Sc4AgAl3 (#47), La_Sc (next to 8 Al), site fraction 1/16; r²SCAN; substitution energy: 0.85 eV
inverse perovskite Ti3InN; HSEsol; computed gap between filled and empty levels: 0.000 eV
Hf2Pd3In (P-3m1); SevenNet-0 (machine-learned potential); formation energy: -0.68 eV/atom
BaNiO2, thin (100)-oriented layer, ≈14 Å thick, O → S substitution at the outermost O sites; GGA-PBEsol; density of states within about 0.2 eV of the Fermi level: 0.288 states/eV per atom; spin polarisation near the Fermi level: 12.12 %; largest spin moment on one atom: 0.152 μB
MgZn2V2O8 (#12); GGA-PBEsol (remark: doubtful); mean electron effective mass: 4.97 m_e
La3Pt2NiIn3 (P-62m); OFR2; density of states within about 0.2 eV of the Fermi level: 0.802 states/eV per atom
La2Ni2GeSi (#99), Ni_Ge×, supercell size: 24 atoms, reference: pure elements; r²SCAN; formation energy: 1.92 eV
delafossite LaCuO2, Cd_La, site fraction 1/8; r²SCAN; net spin moment of the cell: 1 μB; largest spin moment on one atom: 0.096 μB
Y3PtAl3Si2(10-10) surface (#189), film thickness 5.9 Å; r²SCAN; density of states within about 0.2 eV of the Fermi level: 0.311 states/eV per atom
Ti2NbRu3 (#123), Pd_Ru (site 3 of 4), dopant: Pd, 16.7%; vdW-DF-cx; density of states within about 0.4 eV of the Fermi level: 0.868 states/eV per atom
BaMg2Ti2O7 (#35); HSE; formation energy: -3.05 eV/atom
α-P3N5 (#15); PBE0; computed widest gap near the Fermi level: 5.846 eV; computed gap between filled and empty levels: 5.846 eV; vs experiment: P3N5 (amorphous): optical gap = 5.1 eV (film, approximate value)
Cd3ZnTe4 (#6), V_Cd× (site 1 of 3), supercell of 32 atoms; r²SCAN (remark: doubtful: the moment doesn't fit the electron count, so bands are partly filled on this k-mesh); net spin moment of the cell: 0.912 μB; largest spin moment on one atom: 0.145 μB
K6Na6Pt6SbTe11 (#8); TM (remark: doubtful); computed widest gap near the Fermi level: 0.577 eV
VCo5 (#65); vdW-DF-cx (remark: doubtful); density of states within about 0.2 eV of the Fermi level: 1.359 states/eV per atom; spin polarisation near the Fermi level: -22.62 %; largest spin moment on one atom: 0.989 μB
Y6Ge2As3Se (#2); GGA-PBEsol; density of states within about 0.4 eV of the Fermi level: 0.363 states/eV per atom
Hf2C(11-20) surface (#166), film thickness 6.5 Å; WC (remark: doubtful: the average over energy may be far from the value at the Fermi level itself, and can even change the other way); density of states within about 0.2 eV of the Fermi level: 0.897 states/eV per atom
La2PdCu3 (#69), V_Pd×, supercell size: 36 atoms, reference: pure elements; PET-OMat-S (machine-learned potential); formation energy: 1.82 eV
La4IrPdTe2 (#10), V_Ir×, supercell size: 32 atoms, reference: pure elements; HSE (remark: doubtful: it includes the strain energy of another functional's geometry); formation energy: 1.76 eV
Pt2Ni5 (#12); MACE-MPA-0 (machine-learned potential); shear modulus (Hill average): 83.90 GPa; Young's modulus (Hill average): 222.7 GPa; Poisson's ratio (Hill average): 0.327; longitudinal speed of sound in a polycrystal: 5.000 km/s; transverse speed of sound in a polycrystal: 2.533 km/s; elastic Debye temperature: 365.2 K
Pd5Ag2 (C2/c), (001) surface, 3.6 Å film; HSE; computed band gap: 0.00 eV
rhombohedral BaBiO3, Na_Ba, site fraction 1/6; rev-vdW-DF2; substitution energy: 3.96 eV
AcSCl(110) surface (#216), film thickness 22.1 Å; HSE; computed band gap: 4.18 eV
TiNb2Mo5 (#139); HSE; density of states within about 0.4 eV of the Fermi level: 0.666 states/eV per atom
Ga2AsSb (#1), Cd_Ga (site 4 of 4), site fraction 1/16; SOGGA (remark: doubtful: it includes the strain energy of another functional's geometry); substitution energy: 0.85 eV
In3Te4 (#166), Ti_In (site 2 of 2), site fraction 1/12; rev-vdW-DF2; density of states within about 0.4 eV of the Fermi level: 0.333 states/eV per atom
Sr2Sn2Se3S (#8); r²SCAN-L; mean electron effective mass: 0.18 m_e
epsilon-InSe, Na_Se (site 2 of 2), site fraction 1/16; r²SCAN+D3(BJ) (remark: doubtful: the moment doesn't fit the electron count, so bands are partly filled on this k-mesh); computed widest gap near the Fermi level: 0.404 eV; computed gap between filled and empty levels: 0.000 eV; vs experiment: undoped InSe (P-6m2): band gap = 1.31 eV (4 K, near-band-edge photoluminescence peak)
SnGe11 (#1), Sb_Ge (site 9 of 11), site fraction 1/33; r²SCAN; substitution energy: 0.82 eV
RhPd3Te6 (#146), Ni_Pd (site 2 of 3), site fraction 1/12; vdW-DF2 (remark: doubtful: it includes the strain energy of another functional's geometry); substitution energy: 0.40 eV
Cs2PuO2Cl4(001) surface (#12), film thickness 5.9 Å; r²SCAN (remark: doubtful: it includes the strain energy of another functional's geometry); surface energy: 0.02 J/m2
CsRbO(11-20) surface (#160), film thickness 4.1 Å; SevenNet-l3i5 (machine-learned potential); surface energy: 0.19 J/m2